{"compound": "YRhPtZn", "space_group": "#216", "method": "r2SCAN", "atomic volume [Å^3/atom]": 17.0}
{"compound": "TiFeIrZn", "space_group": "#216", "method": "r2SCAN+rVV10", "remark": "doubtful", "atomic volume [Å^3/atom]": 13.6}
{"compound": "BaMg2Ag2", "space_group": "I4/mmm", "method": "HSE12s", "atomic volume [Å^3/atom]": 27.6}
{"compound": "CuAsSe", "space_group": "#164", "method": "LDA", "atomic volume [Å^3/atom]": 21.3, "experiment": "CuAsSe (Pbcn): volume 21.29 Å³/atom (diffraction)"}
{"compound": "Ta₅Cr", "space_group": "#123", "method": "r2SCAN+rVV10", "atomic volume [Å^3/atom]": 16.8}
{"compound": "ordered Hg₀.₂₅Cd₀.₇₅S", "space_group": "#160", "method": "PET-MAD-S 1.6+D3(BJ) (machine-learned potential)", "atomic volume [Å^3/atom]": 25.2}
{"compound": "La₂Br₄ICl", "space_group": "#38", "method": "HISS", "atomic volume [Å^3/atom]": 35.5}
{"compound": "Y₃InZn₂", "space_group": "#123", "method": "PBEsol", "atomic volume [Å^3/atom]": 23.0}
{"compound": "La₂Co₄B₂SiGe", "space_group": "#38", "method": "PBEsol", "atomic volume [Å^3/atom]": 14.6}
{"compound": "TaNiSi", "space_group": "#216", "system": "+1% biaxial strain in the (001) plane", "method": "r2SCAN+rVV10", "atomic volume [Å^3/atom]": 14.9}
{"compound": "corundum-type gallium sesquioxide", "method": "GFN1-xTB (tight binding)", "atomic volume [Å^3/atom]": 10.4, "experiment": "Ga2O3 (C2/m): volume 10.44 Å³/atom (273 K, diffraction)"}
{"compound": "BeMn₄Se₂Te₃", "space_group": "#8", "method": "r2SCAN+rVV10", "remark": "not the ground state", "atomic volume [Å^3/atom]": 27.1}